Within PBEsol, the (110) surface of orthorhombic TiMoSi4 (F222) (t_film = 6.1 Å) is found to have a density of states N(E) averaged over approximately EF ± 0.2 eV of 0.597 states/eV per atom.
Within PBE, neutral F at an interstitial site (F_{i}) in B1 PbTe (32-atom simulation cell, Te-rich chemical potentials) is found to have a defect formation enthalpy ΔHf of -1.93 eV.
As measured, GeS (orthorhombic (GeS-type, Pnma)) has an ionisation energy of 5.7 eV (photoemission). An ultrathin sheet of orthorhombic GeS (number of layers: 1) was studied in LDA (remark: doubtful: it relaxed to a cell whose proportions differ from the given one's by over 8%), where its E_vac − E_VBM equals 4.74 eV.
In3As2Sb (I-4m2) was studied in PBE, where its lattice parameter a equals 4.476 angstrom and its c lattice constant equals 19.11 angstrom.
Within PBE0@PBE, the (110) surface of tetragonal SiTe2 (I-42d) (t_film = 15.5 Å) is found to have a calculated energy band gap of 2.23 eV.
The (110) surface of tetragonal CrS2 (I-42d) (t_film = 7.2 Å) was studied in LDA (remark: doubtful: the cells may differ in a second way, such as a distortion that only some of them made, so their differences needn't come from the stated change), where its specific surface energy equals -0.04 J/m².
Within PBE, Li2TaNbO6 (R-3) is found to have a harmonic mean of the directional hole effective masses of 1.838 m_e, a G_Hill of 98.52 GPa, a Hill-averaged Young's modulus of 240.4 GPa, a single-crystal elastic constant C11 of 264.5 GPa and a single-crystal elastic constant C12 of 50.43 GPa.
Within PBEsol, a neutral W vacancy in WO3 (Pm-3m) (32-atom cell, O-rich) (remark: doubtful) is found to have a defect formation enthalpy ΔHf of 9.82 eV.
Al3InP2Sb2 (Cm) was studied in PET-MAD-S 1.6 (machine-learned potential), where its cell volume per atom equals 26.0 A^3/atom.
Within PBEsol, the (110) surface of zinc-blende CuCl (t_film = 9.4 Å) is found to have a specific surface energy of 0.01 J/m².
The (11-20) surface of rhombohedral LiNbS3 (R3c) (t_film = 9.5 Å) was studied in PBE, where its electron affinity (EA) equals 5.18 eV.
Within rev-vdW-DF2, an ultrathin sheet of monoclinic GaSe (C2/m) (N = 3 layers) is found to have a conduction-band effective mass of 0.33 m_e.
A neutral In monovacancy (VIn) (site 2 of 2) in monoclinic Sc4In3N7 (C2/m) (vs. pure elements, 42 atoms/cell) was studied in PBE, where its defect formation enthalpy ΔHf equals 3.87 eV.
A neutral N monovacancy (VN) (site 1 of 4) in alpha-Si3N4 (P31c) (28-atom simulation cell, N-rich chemical potentials) was studied in PBEsol (remark: doubtful), where its defect formation enthalpy ΔHf equals 5.50 eV.
Within PBE, tetragonal NaYZnN2 (I4mm) is found to have a single-crystal elastic constant C33 of 253.6 GPa and a single-crystal elastic constant C44 of 25.30 GPa.
A neutral Te-on-Se antisite (TeSe) (site 4 of 4) in monoclinic Pt3TeSSe4 (Cm) (simulation box of 27 atoms) was studied in r²SCAN+D3(BJ), where its average displacement of first-nearest-neighbor atoms away from the defect site equals 0.008 angstrom and its largest atomic shift in the host crystal equals 0.043 angstrom.
The (110) surface of orthorhombic PtNiZn2 (Pmmm) (t_film = 6.4 Å) was studied in PBEsol, where its work function Φ equals 5.02 eV.
orthorhombic ordered Sn0.5Ge0.5O2 (Cmmm) was studied in PBE0+D3(BJ), where its calculated maximum bandgap in the neighbourhood of the Fermi energy equals 3.577 eV and its calculated energy gap between occupied and unoccupied states equals 3.577 eV.
LaYSc2O6 (R3) was studied in PBE, where its calculated energy band gap equals 4.16 eV.
trigonal TaMo7N8 (P3m1) was studied in PBE, where its lattice parameter a equals 5.761 angstrom and its c lattice constant equals 5.693 angstrom.
Within PBEsol, cubic BeFeNiSi (F-43m) is found to have a density of states N(E) averaged over approximately EF ± 0.4 eV of 0.457 states/eV per atom.
P on the O site (P_{O}) (site 3 of 3) in orthorhombic TiV3O8 (Cmmm) (substituted fraction x = 1/16) was studied in HSEsol, where its total spin magnetic moment of the cell equals 5 μB and its largest on-site spin moment equals 1.091 μB.
The (110) surface of LuReNiAl (F-43m) (4.4 Å film) was studied in PBE, where its specific surface energy equals 1.09 J/m².
orthorhombic InGa2As3 (Imm2) was studied in PBEsol, where its lattice parameter a equals 4.106 angstrom, its cell parameter along the b axis equals 12.33 angstrom and its c lattice constant equals 5.829 angstrom.
Within r2SCAN, the (100) surface of monoclinic ordered CoGe0.5Si0.5 (C2/m) (t_film = 11.6 Å) is found to have a density of states N(E) averaged over approximately EF ± 0.2 eV of 0.595 states/eV per atom.
Within PBE, the (100) surface of monoclinic InGaAlN3 (P2_1) (t_film = 9.8 Å) is found to have an E_vac − E_VBM of 5.42 eV.
Within r2SCAN, hexagonal CaAgGe (P-62m) is found to have a lattice parameter a of 7.079 angstrom and a c lattice constant of 4.446 angstrom.
Within PBEsol, the (110) surface of L10 FePt (P4/mmm) (t_film = 11.4 Å) is found to have a specific surface energy of 2.56 J/m².
Within PBEsol, Ca3MgOF6 (Pmn21) is found to have a cell volume per atom of 13.3 A^3/atom.
Within PET-MAD-S 1.6 (machine-learned potential), a neutral Al interstitial in ZrTaAlC (P-3m1) (32-atom cell, from the pure elements) is found to have a defect formation enthalpy ΔHf of 0.11 eV.
Within PBE, the (11-20) surface of rhombohedral TaNbCN (R3m) (t_film = 7.8 Å) (remark: doubtful: it includes the strain energy of another functional's geometry) is found to have a specific surface energy of 2.80 J/m².
The (10-10) surface of In (P63/mmc) (8.6 Å film) was studied in r2SCAN, where its density of states N(E) averaged over approximately EF ± 0.2 eV equals 0.493 states/eV per atom.